Calculated properties

According to HSE06, as a correction to r²SCAN+rVV10, the (203) face of triclinic BiO4Sc (space group P-1, No. 2) has an IP_HSE06 of 7.68 eV and a HSE06 electron affinity of the most stable surface of 5.24 eV. According to r²SCAN, Ca8Gd15AuO32 (space group Cm) has a computed band gap Eg of 0.00 eV. At the r²SCAN level, the (0001) face of trigonal HfO6SrTe (space group P312, No. 149) shows an E_vac − E_VBM of 5.18 eV. According to r²SCAN+U, tetragonal HfLi2MnO4 (space group P4122, No. 91) has a mean atomic volume of 10.3 Å3/atom. According to r²SCAN, the (010) surface of TiMnSi2 (space group Pbam) has an E_surf of 2.07 J/m2. At the r²SCAN level, monoclinic IrMoPt2 (space group C2/m, No. 12) shows a bulk modulus of 300 GPa. According to optB86b-vdW, orthorhombic Ga3STe2 (space group Cmcm, No. 63) has a crystallographic density Dx of 4.93 g/cc and an energy above the lowest-energy combination of other phases of 18 meV atom⁻¹. According to r²SCAN, monoclinic Ho3Pt2 (space group C2/m, No. 12) has a mean atomic volume of 23.9 Å3/atom. At the band alignment (HSE06, as a correction to r²SCAN) level, the (100) face of monoclinic AlO5SrTa (space group C2/c, No. 15) (against: GaN) shows a minimum carrier injection barrier from GaN at the lowest-energy surface in HSE06 of 1.08 eV. According to r²SCAN+rVV10, monoclinic Cd6InLi3Se8Te4Tl2 (space group P2, No. 3) has a crystallographic density Dx of 5.54 g/cc, an energy above the lowest-energy combination of other phases of 47 meV atom⁻¹ and a cohesive energy (E_coh) of 2.84 eV per atom. At the r²SCAN level, tetragonal AgAlO4Zn2 (space group I-42m, No. 121) shows a net magnetic moment μ of 0.00 μB/atom. In the lab, Ba2MgB6O12 (R-3) shows an optical gap of 6.97 eV (single crystal, UV transmission cut-off). According to DD-RSH-CAM, Ba2MgB6O12 (space group R-3) has a computed electronic band gap from the dielectric-dependent range-separated hybrid DD-RSH-CAM of 9.47 eV. As measured, Pd3Te2 (Cmcm) has a density of 9.87 g/cm³ (Rh3Te2 type, X-ray density, X-ray diffraction). At the r²SCAN+rVV10 level, Pd3Te2 (space group Cmcm) shows a crystallographic density Dx of 9.77 g/cc, an energy above the lowest-energy combination of other phases of 45 meV atom⁻¹, a cohesive energy (E_coh) of 4.01 eV per atom and a total DOS at the Fermi energy of 0.53 per eV per atom. According to r²SCAN, tetragonal Fe2HfSi2 (space group I4/mmm, No. 139) has a crystallographic density Dx of 8.22 g/cc and a total DOS at the Fermi energy of 0.25 per eV per atom. At the r²SCAN level, BaSnF6 (space group R-3) shows a net magnetic moment μ of 0.00 μB/atom. According to r²SCAN, the (10-1) face of monoclinic MoO2 (space group P21, No. 4) has a H2 adsorption energy ΔE_ads in the molecular state from r2SCAN of -0.27 eV. At the HSE06 level, zircon-type GeO4Th shows a ΔEf of -2.90 eV per atom. At the r²SCAN+U+rVV10 level, monoclinic CuGeO5Si (space group P21/m, No. 11) shows a computed offset of the lowest direct gap above the band gap Eg in a free-standing single layer of 0.03 eV, a monolayer ionization potential of 7.47 eV, a vacuum level offset ΔE_vac between the two sides of an isolated layer of 0.01 eV, a computed band gap shift of the free-standing single layer relative to the bulk of -0.11 eV and an isolated-layer net areal moment density m/A of 0 μB per nm². According to r²SCAN, trigonal Ce2N10NaTh2Y5 (space group P3m1, No. 156) has a crystallographic density Dx of 7.15 g/cc, an energy above the lowest-energy combination of other phases of 77 meV atom⁻¹, a cohesive energy (E_coh) of 6.16 eV per atom and a total DOS at the Fermi energy of 0.19 per eV per atom. At the r²SCAN level, the (331) face of full-Heusler Co2MnSb shows a work function φ of 4.23 eV. According to r²SCAN+U, the (210) face of cubic Cu3Ge2O12Ta2 (space group Pn-3, No. 201) (remark: may be polar) has an E_surf of 1.60 J/m2. At the r²SCAN level, monoclinic Mg21N30Ta10 (space group Cm, No. 8) shows a crystallographic density Dx of 7.13 g/cc, an energy above the lowest-energy combination of other phases of 90 meV atom⁻¹, a cohesive energy (E_coh) of 5.46 eV per atom and a total DOS at the Fermi energy of 0.12 per eV per atom. According to r²SCAN, monoclinic O23Si12 (space group C2, No. 5) has a net magnetic moment μ of 0.00 μB/atom. According to r²SCAN, tetragonal SiTi2 (space group I4/mcm, No. 140) has a modulus of rigidity (G) of 109 GPa and an E-modulus of 264 GPa.